Compound & Space group & Case & measured & Theory & Remark & Result \\
\hline
CaSn2S5 & Pmmn & sheet, 1 layer & - & evGW0@r2SCAN & - & calculated bandgap 3.8 eV \\
Na₂ScO₆I & No. 148 & (112̄0) face, thickness t = 5.5 Å & - & r2SCAN & - & EA 3.9 eV \\
lanthanum monoantimonide (LaSb) & P4/mmm & - & LaSb (Fm-3m): volume 34.17 Å³/atom (diffraction) & optB86b-vdW & - & cell volume per atom 30 Å³ per atom \\
AuNaI$_3$ & C2/m & - & - & PET-MAD-S 1.6+D3(BJ) (machine-learned potential) & - & polycrystalline shear modulus in the Voigt-Reuss-Hill approximation 3.90 GPa; VRH Young's modulus 10.81 GPa; ν$_H$ 0.385; polycrystalline longitudinal elastic wave velocity v$_l$ 1.897 km s⁻¹; transverse wave speed c$_T$ in a polycrystalline solid 0.822 km s⁻¹; Debye characteristic temperature from elastic data 84.88 K \\
ZrHfCGe & P$\bar{6}$m2 & neutral Ge-site vacancy (next to 6 Zr), 32 atoms/cell & - & optB88-vdW & - & electronic DOS in a window of about ±0.4 eV centered on the Fermi energy 0.424 states/eV per atom \\
LaCoO3 & R-3c & neutral Li interstitial, 40-atom cell, from the pure elements & - & r2SCAN+rVV10 & doubtful: it includes the strain energy of another functional's geometry & defect formation energy 1.0 eV \\
Rb2PdAgF6 & I4/mmm & Ca substituting for Rb, 1 in 6 & - & PBEsol & - & substitution energy E$_{sub}$ -1.6 eV \\
Ga$_5$NP$_3$As & R3m & - & - & PET-OMAD-S+D3(BJ) (machine-learned potential) & - & lowest ω$_{opt}$(Γ) (< 0 if imaginary) 46.30 cm⁻¹ \\